r2SCAN+U predicts that NiGeIrO6 (P312) has a mean atomic volume of 10 Å^3/atom.
r²SCAN gives Ga5C4 (P-1) a mean atomic volume of 16 Å^3/atom.
r²SCAN gives 1T-ZrS2 a mean atomic volume of 24 Å^3/atom.
r²SCAN predicts that NbWMn6 (Cmme) has a mean atomic volume of 16 Å^3/atom.
r²SCAN gives Co3NiAlSi3 (Pm) a mean atomic volume of 12 Å^3/atom.
r²SCAN predicts that V5Mn2Zn3 (P6/mmm) has a mean atomic volume of 14 Å^3/atom.
r2SCAN+rVV10 predicts that Cu2Fe2WS5 (Cmcm) has a mean atomic volume of 16 Å^3/atom.
r2SCAN+U predicts that CuTiO2 (Pmma) has a mean atomic volume of 12 Å^3/atom.
r2SCAN+rVV10 gives ZrNb2O7 (P212121) a mean atomic volume of 10 Å^3/atom.
r2SCAN+rVV10 gives AgTaSb2Te6 (P6_3/mcm) a mean atomic volume of 30 Å^3/atom.
GGA-PBEsol predicts that Ti2Co3CuGa2 (Pn-3m) has a mean atomic volume of 12 Å^3/atom.
r²SCAN gives Ba2SnO3 (P2_1/c) a mean atomic volume of 22 Å^3/atom.
r2SCAN+rVV10 gives Ca2SnS4 (Cmmm) a mean atomic volume of 25 Å^3/atom.
r²SCAN gives antiperovskite Mn3CuN (Pm-3m) a mean atomic volume of 12 Å^3/atom.
r2SCAN+rVV10 predicts that GaCrGeS5 (P1) has a mean atomic volume of 21 Å^3/atom.
r²SCAN predicts that YInN2 (Cmcm) has a mean atomic volume of 15 Å^3/atom.
r²SCAN predicts that Mg3ScN3 (P2/m) has a mean atomic volume of 13 Å^3/atom.
r²SCAN predicts that RbNdTa2O6 (P1) has a mean atomic volume of 17 Å^3/atom.
r²SCAN predicts that GeIrO4 (P2/c) has a mean atomic volume of 10 Å^3/atom.
r²SCAN gives CaSc3O5 (Cmcm) a mean atomic volume of 12 Å^3/atom.
r²SCAN gives Ca4HfAs4 (P2_1/c) a mean atomic volume of 27 Å^3/atom.
r2SCAN+rVV10 predicts that YAlAs2 (P3m1) has a mean atomic volume of 24 Å^3/atom.
r2SCAN+rVV10 predicts that Sn2TaO6 (P2/c) has a mean atomic volume of 12 Å^3/atom.
r²SCAN gives Y3Ni6N (P21/m) a mean atomic volume of 15 Å^3/atom.
r2SCAN+rVV10 predicts that LaHfTaO6 (P2_1/m) has a mean atomic volume of 14 Å^3/atom.
r²SCAN gives NaMnCuAsTe (P3m1) a mean atomic volume of 23 Å^3/atom.
r2SCAN+U+rVV10 gives Mn2SnSiO6 (I-42d) a mean atomic volume of 11 Å^3/atom.
r²SCAN predicts that Sn2C (P2_1) has a mean atomic volume of 29 Å^3/atom.
r²SCAN gives Fe2TiGa (I4/mmm) a mean atomic volume of 13 Å^3/atom. In the lab, Fe2TiGa (Fm-3m) shows a volume of 12.54 Å³/atom (diffraction).
r²SCAN predicts that Cu3SiO3 (Pmc2_1) has a mean atomic volume of 13 Å^3/atom.
r2SCAN+U predicts that CuMn(CO3)2 (P-1) has a mean atomic volume of 10 Å^3/atom.
r²SCAN predicts that Fe2VGe (Fm-3m) has a mean atomic volume of 12 Å^3/atom.